DFT results

Compound & Space group & System & Method & Remark & Result & observed \\
\hline
B1 indium mononitride & - & (001) surface, 7.0 Å slab & LDA (VWN) & doubtful: it includes the strain energy of another functional's geometry & specific surface energy 1.10 J m-2 & - \\
RuPdGe2 & P2_1 & (100) surface, 14.7 Å slab & DFT-PBE & - & specific surface energy 0.88 J m-2 & - \\
Cd3S2Se & C2/m & - & PET-MAD-S 1.6 (machine-learned potential) & - & volume 21.1 Å3/atom & - \\
CdZn4S4Te & R3m & (11-20) surface, 4.0 Å film & PBE+D3(BJ) & - & calculated E_g (direct) 2.907 eV & - \\
GaCCl & P-3m1 & sheet, 2 layers & DFT (LDA) & - & work function Φ 6.17 eV & - \\
2H-tungsten(IV) sulfide & P6_3/mmc & - & DFT (LDA) & - & volume 17.1 Å3/atom & volume 17.68 Å³/atom (diffraction) \\
Zn5SSe2Te2 & R3m & (11-20) surface, 8.3 Å slab & Stillinger-Weber (force field) & - & specific surface energy 0.81 J m-2 & - \\
rhombohedral bismuth iron oxide & R3c & point defect Mn(Fe), 1/6 substitution & DFT-PBEsol & - & calculated largest gap near E_F 0.470 eV; calculated occupied-unoccupied gap 0.042 eV & - \\